TiNbB4 (space group Pmmm, orthorhombic), m/n superlattice, m = 1, n = 1 | HSE06 | cell volume per atom 8.8 Å3/atom
AgInC4N4 (space group P-43m), at 1.5 GPa | LDA | cell volume per atom 23.5 Å3/atom
VZnGa2 (space group P4/mmm, tetragonal) | AM05 | cell volume per atom 13.9 Å3/atom
CaHg4S3Te2 (space group R3m) | HSE06 | cell volume per atom 30.7 Å3/atom
antiperovskite Ti3InN | MACE-MPA-0 (machine-learned potential) | cell volume per atom 14.9 Å3/atom
NiB2 (space group Pmmn) | HISS | cell volume per atom 7.6 Å3/atom
Y4AsP2Se (space group P2/m, monoclinic), +0.75% equibiaxial strain in (001) | PET-OMat-S (machine-learned potential) | cell volume per atom 23.8 Å3/atom
BaRh2Cd (space group R-3m) | HISS | cell volume per atom 25.3 Å3/atom
ZnHgAl (space group P4/nmm, tetragonal) | optPBE-vdW | cell volume per atom 20.1 Å3/atom
Lu4NbV3Si4 (space group I-42m, tetragonal) | BEEF-vdW | cell volume per atom 18.4 Å3/atom
In2AlPSb2 (space group Cm, monoclinic), at p = 2 GPa | PBEsol | cell volume per atom 28.3 Å3/atom
diyttrium carbide electride | r2SCAN | cell volume per atom 23.2 Å3/atom [expt.: volume 22.71 Å³/atom (diffraction)]
Nb2V2Au3 (space group P3m1, trigonal) | PBEsol (remark: not the ground state) | cell volume per atom 16.5 Å3/atom
ordered Cd0.5Hg0.5S (space group P-4m2, tetragonal), at p = 4 GPa | Stillinger-Weber (force field) | cell volume per atom 23.6 Å3/atom
TaMoCN (space group Pmn21) | r2SCAN | cell volume per atom 10.4 Å3/atom
Ta2NbV2N5 (space group P3m1, trigonal) | TM | cell volume per atom 10.0 Å3/atom
Ga7PAs5Sb (space group R3m, rhombohedral) | r2SCAN | cell volume per atom 23.2 Å3/atom
K2YO6I (space group Fm-3m, cubic) | PBEsol | cell volume per atom 13.8 Å3/atom
HfRuAl2 (space group I-4m2, tetragonal) | PBEsol | cell volume per atom 15.5 Å3/atom
Rb2KTeH (space group P4/mmm), +3% uniaxial strain along [100] | r2SCAN+D3(BJ)-ATM | cell volume per atom 33.6 Å3/atom
Mg4CoNiO6 (space group C2/m, monoclinic) | rigid-ion Morse (force field) | cell volume per atom 9.5 Å3/atom
ordered In0.25Ga0.75Te0.75Se0.25 (space group P3m1, trigonal) | HSE06+D3 | cell volume per atom 30.8 Å3/atom
ordered AlSe0.5S0.5 (space group R3m, rhombohedral) | PET-OMAD-S (machine-learned potential) | cell volume per atom 19.5 Å3/atom
ZrSn3SSe7 (space group P3m1, trigonal) | PET-OMat-S+D3(BJ) (machine-learned potential) | cell volume per atom 25.0 Å3/atom